Simulation summary

crystal & space group & method & average volume per atom [Å3/atom] & observed \\
\hline
CuCl₂ (copper(II) chloride) & Cc & r2SCAN+rVV10 & 20.3 & CuCl2 (C2/m): volume = 21.92 Å³/atom (diffraction) \\